DFT results

We ran r²SCAN+U on V7O8 [Amm2] and found that its largest atomic moment is 2.18 μB, its magnetisation is 0.00 T and its lead of parallel spins over the best other order is -219.4 meV per magnetic atom.
We ran r²SCAN+U on Cs$_2$Co$_2$O$_5$ [R32, rhombohedral] and found that its formation energy is -1.23 eV per atom.
We ran DFT-r2SCAN on La$_2$CuPtO$_6$ [P2$_1$/m, monoclinic] and found that its calculated least direct gap is 0.93 eV.
When Ca$_2$PbO$_4$ [Pbam, orthorhombic] is calculated with DFT-r2SCAN, the density is 6.04 g/cm³, the energy above competing phases is -53 meV/atom and the cohesive energy is 4.98 eV/atom.
We ran PBEsol+DMFT at 600 K, paramagnetic on MnSnI4 [C2/m] and found that its largest instantaneous local moment along one axis by DMFT is 4.88 μB, its paramagnet's largest lasting local moment along one axis by DMFT is 4.9 μB and its gap of the paramagnet by DMFT is 2.5 eV.
When Sc$_4$Ni$_4$Si$_7$ [I4/mmm, tetragonal] is calculated with DFT-r2SCAN, the formation energy is -0.75 eV per atom.
When VMnBe4 [F-43m] is calculated with DFT-r2SCAN, the largest atomic moment is 2.63 μB, the magnetisation is 0.00 T and the size of the spin polarisation at Fermi level is 74 %.
When Fe2GeO5 [I41/amd] is calculated with r²SCAN+U, the density is 4.54 g/cm³ and the energy above competing phases is 77 meV/atom.
When PdSeS [P2$_1$, monoclinic] is calculated with evGW0 from PBE, the least direct gap by evGW0 is 1.28 eV. In experiments on PdSeS (alloy, Pbca), the band gap is 0.65 eV.
When NiFeCl4 [Imma] is calculated with r²SCAN+rVV10, the largest atomic moment is 3.53 μB and the magnetisation is 0.00 T.
We ran DFT-PBE on La$_3$IO$_8$ [R$\bar{3}$m, rhombohedral] and found that its density is 6.06 g/cm³, its energy above competing phases is -48 meV/atom and its cohesive energy is 5.57 eV/atom.
We ran DFT-PBE on Eu$_7$O$_7$Br$_4$ [R3m, rhombohedral] and found that its density is 6.45 g/cm³, its energy above competing phases is 47 meV/atom, its cohesive energy is 4.96 eV/atom and its states at Fermi level is 2.52 per eV per atom.
When Lu3Pd3Tl2Ga [Amm2] is calculated with DFT-r2SCAN, the ratio of the density of states at the Fermi level to its mean on the fuller side is 1.31 and the mean density of states on the fuller side is 0.48 per eV per atom.
We ran r²SCAN+rVV10 on MgNi2Sn4 [I4/mcm] and found that its density is 7.03 g/cm³, its energy above competing phases is 150 meV/atom, its cohesive energy is 3.69 eV/atom and its states at Fermi level is 0.42 per eV per atom.
We ran r²SCAN+rVV10 on HgBrF [P4/nmm] and found that its formation energy is -1.05 eV per atom.
When YGa$_2$ [I4$_1$/amd, tetragonal] is calculated with DFT-r2SCAN, the density is 6.06 g/cm³, the cohesive energy is 4.03 eV/atom and the states at Fermi level is 0.43 per eV per atom.